Formula; Space group; System; Method; Calculated band gap [eV]; measured
InGa2AlP4; No. 111; -; HSE06; 2.25; -
LiScTe2; No. 164; -; DD-RSH-CAM; 1.39; -
cubic antiperovskite Ca3GeO; No. 221; +1.5% uniaxial strain along [001]; MS2; 0.17; Ca3GeO (Imma): optical gap 0.8 eV (from a Tauc plot for a direct gap, at room temperature, by diffuse reflectance, on a pressed powder)
FeO2; P42nm; +1.6% uniaxial strain along [100]; HSE06; 1.28; -
AlP; No. 136; -1.5% uniaxial strain along [001]; HSEsol; 2.40; unstrained AlP (F-43m): band gap 2.45 eV (300 K)
MoW3Ir2Cu2; No. 21; -; HSE06; 0.00; -
MgZrN2; No. 166; -1% biaxial strain in the (0001) plane; LC-ωPBE; 6.82; -
LaCaNiCu; No. 38; -; HSE06; 0.00; -
Cd2HgSeTe2; No. 156; -; HSE06; 0.68; -
Rb2K2HgP2; R-3m; -; DD-RSH-CAM; 1.94; -
NaAgCd4Ga2Se8; Pm; -; HSE06; 1.73; -
Rb3ClBr2; No. 164; on the lattice of Cs3ClBr2; r2SCAN; 4.58; -